First-principles data

Within r2SCAN meta-GGA, Sc2SSe2 (#12) is found to have a lowest optical phonon at the zone centre (negative if imaginary) of 102.1 cm⁻¹, a mean lattice thermal conductivity at 300 K of 4.592 W/(m K) and a mean lattice thermal conductivity at 300 K with a single isotope of each element of 4.657 W/(m K).

Within r²SCAN+SOC, W2MoSi6 (Fmmm) is found to have a volume of 13.4 Å³ per atom.

Within HSE06 hybrid DFT, Al3GaSnAs2Se (Cm) is found to have a volume of 24.9 Å³ per atom.

Within evGW0@r²SCAN, SiO2 (#20) is found to have a calculated smallest direct gap of 9.343 eV. Experiment gives SiO2 (P42/mnm) an optical gap of 8.75 eV (single crystal, 290 K, optical absorption threshold).

La2Sr2S3OCl2 (#6) was studied in DFT (PBEsol) (remark: without LO-TO splitting), where its highest zone-center phonon equals 408 cm⁻¹.

Ag2HgSiSTe3 (#8) was studied in rev-vdW-DF2, where its elastic Debye temperature equals 140.8 K.

Within MACE-MPA-0 (machine-learned potential), CuIn3P2Se2 (P-4m2) is found to have a shear modulus (Hill average) of 22.07 GPa, a Young's modulus (Hill average) of 58.46 GPa, an elastic constant C11 of 93.02 GPa, an elastic constant C12 of 28.37 GPa, an elastic constant C13 of 46.84 GPa and an elastic constant C33 of 70.33 GPa.

Within r2SCAN meta-GGA, Ba2Cu3Ag (Cm) is found to have a volume of 26.0 Å³ per atom.

Within HSE06 hybrid DFT, Hf4AgCu (#123) is found to have a calculated band gap of 0.00 eV.

Within DFT (PBEsol), Ga2BiSbO8 (#71) is found to have a lowest optical phonon at the zone centre (negative if imaginary) of 65.75 cm⁻¹.

Within AM05, Mg2AgGaTe4 (#121) (+4.5% [001] uniaxial strain, lateral dimensions fixed) (remark: without LO-TO splitting) is found to have a highest zone-center phonon of 254 cm⁻¹.

Sc2InN (#194) (lattice fixed to that of Y2InN) was studied in HSE03, where its density of states within about 0.2 eV of the Fermi level equals 0.578 states/eV per atom.